DFT results

AlPO₄ in I-4, #82
functional: DFT (PBEsol)
volume: 15.8 Å³ per atom
expt.: AlPO4 (P3221): volume = 12.88 Å³/atom (298 K, diffraction)

LuRbSe₂ in R-3m, #166, applied [11-20]–[1-100] shear of +2.25%
functional: PW91
energy relative to the unstrained cell: 1.239 meV/atom
shear stress: 0.605 GPa

Nb4AsP3 in C2, +1% biaxial strain in the (001) plane
functional: DFT (PBE)
longest distance from Nb to its first shell of neighbours: 2.612 Å
strain normal to the (001) plane: -0.411 %

rhombohedral perovskite NbKO₃, -2% axial strain in the [0001] direction
functional: DFT-LDA
energy relative to the unstrained cell: 3.508 meV/atom
uniaxial stress, positive in tension: -4.570 GPa